When RuO2 (Pa-3) is measured, the bulk modulus is 399 GPa (cubic Pa-3).
Q: What does AM05 give for modified-fluorite RuO2?
A: The bulk modulus is 310 GPa.

Experimentally, YB6 (Pm-3m) has a bulk modulus of 165.9 GPa (cubic CaB6-type, 300 K, synchrotron X-ray diffraction in diamond anvil cell).
Q: What does RPA give for YB6 (space group Pm-3m) (on the r2SCAN structure)?
A: The bulk modulus is 180 GPa.

Experimentally, Cs2AgBiBr6 (Fm-3m) has a bulk modulus of 27.3 GPa.
Task: estimate the B3LYP result for Cs2AgBiBr6 double perovskite.
Answer: bulk modulus 18 GPa

As measured, Ta4AlC3 (P63/mmc) has a bulk modulus of 260 GPa.
Q: What does PBEsol give for Ta4AlC3 MAX phase?
A: The bulk modulus is 249 GPa.

Measurements on Ca (Fm-3m) find a bulk modulus of 17 GPa (fcc).
Task: estimate the PBE result for fcc Ca (space group Fm-3m).
Answer: bulk modulus 17 GPa

Measurements on ZnWO4 (P2/c) find a bulk modulus of 145 GPa (wolframite, powder, high-pressure x-ray diffraction).
Task: estimate the AM05 result for monoclinic ZnWO4.
Answer: bulk modulus 146 GPa

Task: estimate the HSE06+D3 result for LaPdBi (space group F-43m).
Answer: bulk modulus 89 GPa

Experiment gives LaRu4P12 (Im-3) a bulk modulus of 172 GPa (powder, high-pressure synchrotron XRD).
Q: What does optB88-vdW give for LaRu4P12 (space group Im-3)?
A: The bulk modulus is 157 GPa.

Task: estimate the MS2 result for LuNi2B2C (space group I4/mmm).
Answer: bulk modulus 205 GPa

Task: estimate the AM05 result for BaV2O6·H2O (space group P212121).
Answer: bulk modulus 24 GPa

In the lab, NbN (Fm-3m) shows a bulk modulus of 319 GPa (on a polycrystal).
Q: What does r²SCAN give for NbN (space group Fm-3m)?
A: The bulk modulus is 326 GPa.

In experiments on BP (F-43m), the bulk modulus is 175 GPa (polycrystal, 298 K).
Task: estimate the vdW-DF-cx result for zinc-blende BP (space group F-43m).
Answer: bulk modulus 165 GPa

In experiments on SnS2 (P-3m1), the bulk modulus is 29 GPa (berndtite, single crystal, linear P-V fit to 5 GPa, static compression).
Task: estimate the PBEsol, Reuss's bound, as under hydrostatic pressure result for 2H-SnS2.
Answer: bulk modulus 11 GPa

As measured, YAl2 (Fd-3m) has a bulk modulus of 80 GPa.
Q: What does LAK give for YAl2 (space group Fd-3m)?
A: The bulk modulus is 88 GPa.

Task: estimate the vdW-DF3-opt2 result for Ca2CuO3 (space group Immm).
Answer: bulk modulus 121 GPa

Experimentally, HoPO4 (I41/amd) has a bulk modulus of 152 GPa (zircon, single crystal, 300 K, high-pressure single-crystal XRD).
Task: estimate the vdW-DF2 result for zircon-type HoPO4.
Answer: bulk modulus 137 GPa

In experiments on NH4Cl (solid, Pm-3m), the bulk modulus is 19.7 GPa.
Q: What does r2SCAN+D4 give for NH4Cl phase III?
A: The bulk modulus is 28 GPa.

As measured, RuAl (Pm-3m) has a bulk modulus of 208 GPa (polycrystal, experimental column of Table 8).
Task: estimate the vdW-DF3-opt2 result for B2 RuAl (space group Pm-3m).
Answer: bulk modulus 213 GPa

In experiments on MgSiO3 (R-3), the bulk modulus is 212 GPa (ilmenite, adiabatic).
Q: What does vdW-DF3-opt2 give for akimotoite (MgSiO3) (space group R-3)?
A: The bulk modulus is 199 GPa.

Experimentally, Be4Si2O7(OH)2 (Cmc21) has a bulk modulus of 70 GPa (bertrandite, single crystal, isothermal, static compression).
Task: estimate the r²SCAN result for bertrandite (Be4Si2O7(OH)2).
Answer: bulk modulus 74 GPa

As measured, LiCoO2 (R-3m) has a bulk modulus of 149.2 GPa.
Q: What does r2SCAN+D3, Reuss's bound, as under hydrostatic pressure give for layered LiCoO2 (space group R-3m)?
A: The bulk modulus is 164 GPa.

In experiments on CuMnO2 (C2/m), the bulk modulus is 116 GPa (monoclinic distorted delafossite, powder, synchrotron XRD in diamond anvil cell).
Q: What does r2SCANh, Reuss's bound, as under hydrostatic pressure give for monoclinic CuMnO2?
A: The bulk modulus is 115 GPa.

Task: estimate the LAK result for CdSb (space group Pbca).
Answer: bulk modulus 36 GPa

Experiment gives NaSi3BO8 (P-1) a bulk modulus of 69 GPa (reedmergnerite, single crystal, high-pressure X-ray diffraction).
Q: What does r2SCANh give for NaSi3BO8 (space group P-1)?
A: The bulk modulus is 77 GPa.